Formula; Space group; experiment; Functional; Remark; E_f [eV/atom]
B3 BeS; -; formation enthalpy -238 kJ/mol, or -1.23 eV/atom (298 K); optB88-vdW; -; -1.2
In₄Se₃; Pnnm, #58; -; BLYP; it relaxed far from the starting structure; -0.5
pyrite-type MnTe₂; -; formation enthalpy -124.7 kJ/mol (powder, 298 K, EMF with liquid electrolyte); LAK; -; -0.4
Ag3PO4; P-43n; formation enthalpy -990 kJ/mol, or -1.28 eV/atom (cubic, 298 K); PBE; -; -1.0
monoclinic LaVO₄; -; -; MS2; -; -3.1
rock-salt NaBr; Fm-3m; formation enthalpy -361 kJ/mol (compiled standard enthalpy); PBE0; -; -1.7
Co2SiO4; Pnma; formation enthalpy -353 kcal/mol (single crystal, 298 K); BLYP; -; -1.6
antifluorite K₂Se; Fm3̄m, #225; formation enthalpy -373 kJ/mol (CaF2 structure (C1), 298 K); MS2; -; -1.2
Ca₂CuO₃; Immm, #71; -; MS2; -; -2.3
Ba₂CuTeO₆; C2/m, #12; -; BLYP; it relaxed far from the starting structure; -1.8
otavite (CdCO₃); -; formation enthalpy -750.6 kJ/mol; PET-OMat (a learned potential that was trained on PBE), at its own relaxed structure and not DFT's; -; -1.3
epsilon-FeSi; P2₁3, #198; formation enthalpy -80.3 kJ/mol (298 K); revPBE+D3; -; -0.7
TiS₃; P2₁/m, #11; -; LDA; -; -1.1
1T-HfTe₂; P3̄m1, #164; -; rev-vdW-DF2; -; -0.8
PrLuSe₃; Cmcm, #63; -; r2SCAN+D4; -; -2.2
foordite SnNb₂O₆; -; -; vdW-DF2; -; -2.7